Experimentally, Mo2C (β, hexagonal, P63/mmc) has a formation enthalpy of -46 kJ/mol (298 K).
Task: estimate the PET-OMAD-S (machine-learned potential) result for Mo2C (P-31m).
Answer: formation energy -0.20 eV per atom

Task: estimate the LDA result for Ba3CaTe4 (#65) (under biaxial strain of +1% in the (001) plane).
Answer: energy relative to the unstrained cell 1.463 meV/atom and mean in-plane stress, positive in tension 0.659 GPa

Q: What does r2SCAN give for FrRbKNaOBr2 (#44)?
A: The highest zone-centre vibration of the computed cell is 317.2 cm⁻¹ and the energy of mixing from FrRbK2OBr2 and FrRbNa2OBr2 in the I4mm structure is -3.955 meV/atom.

Q: What does HSE06+D3 give for TlCl2Br (#8) (at 3 GPa)?
A: The calculated smallest direct gap is 2.970 eV.

Q: What does HSE06 give for Li3EuBi2S6 (#12)?
A: The formation energy is -1.07 eV per atom.

Q: What does HSE06 give for SrMgSb (#139) (at 2 GPa)?
A: The calculated band gap is 0.00 eV.

Q: What does HSE06 give for KInS2 (P3m1)?
A: The calculated smallest direct gap is 2.717 eV.

Task: estimate the r²SCAN+rVV10 result for Hf3Bi (#223).
Answer: volume 22.1 Å³ per atom

Experimentally, Sn3PO4F3 (R3) has a volume of 17.34 Å³/atom (diffraction).
Task: estimate the SevenNet-l3i5 (machine-learned potential) result for Sn3PO4F3 (#146).
Answer: volume 18.8 Å³ per atom

Q: What does HSE06 give for Pt3Al (#221) (under biaxial strain of -0.8% in the (110) plane) (remark: without LO-TO splitting)?
A: The highest zone-center phonon is 224 cm⁻¹.

Task: estimate the PET-OMat-S (machine-learned potential) result for CaCo2O6 (P-31m).
Answer: lowest optical phonon at the zone centre (negative if imaginary) 168.7 cm⁻¹

Task: estimate the PET-MAD-S 1.6 (machine-learned potential) result for ScRhAgAu (#47).
Answer: lowest optical phonon at the zone centre (negative if imaginary) 101.3 cm⁻¹

Q: What does r2SCAN give for CaGe4O9 (#5) (under biaxial strain of +1% in the (010) plane) (remark: without LO-TO splitting)?
A: The highest zone-center phonon is 897 cm⁻¹.

Task: estimate the r2SCAN result for Ta4Pd (#69).
Answer: lowest optical phonon at the zone centre (negative if imaginary) 43.77 cm⁻¹

Q: What does r2SCAN give for NaLi2YP2 (#164)?
A: The electron effective mass is 0.46 electron masses.

Q: What does r2SCAN give for PdZnIn4 (#123)?
A: The resistivity times mean free path, ρλ (along c) is 11.53 10⁻¹⁶ Ω m².

Q: What does GFN1-xTB (tight binding) give for SiGe (#95) (under uniaxial strain of +2.4% in the [001] direction)?
A: The energy relative to the unstrained cell is 3.398 meV/atom and the uniaxial stress, positive in tension is 2.003 GPa.

Task: estimate the r2SCAN result for ScGaN2 (#166) (under uniaxial strain of +1% in the [0001] direction).
Answer: mean transverse strain -0.171 %

Q: What does HSE12s give for CoNiZnSn (F-43m)?
A: The magnetic moment is 0.46 μB per atom.

Task: estimate the HSE06 result for NaLiCdO2 (#156) (under biaxial strain of -3% in the (11-20) plane).
Answer: calculated smallest direct gap 2.517 eV

Task: estimate the HSE06+D3(BJ) result for Zr3S2Se4 (#164) ((0001) biaxial strain, ε∥ = +2%, ε⊥ = 0).
Answer: calculated smallest direct gap 1.388 eV, energy relative to the unstrained cell 8.946 meV/atom and mean in-plane stress, positive in tension 2.994 GPa

Task: estimate the PET-OMat-S+D3(BJ) (machine-learned potential) result for Ag3WO3F3 (#146).
Answer: lowest optical phonon at the zone centre (negative if imaginary) 38.36 cm⁻¹

Q: What does PBEsol give for Co3Al (#225)?
A: The magnetic moment is 1.00 μB per atom.

Q: What does PBEsol give for InGa2BSb4 (#160)?
A: The volume is 27.2 Å³ per atom.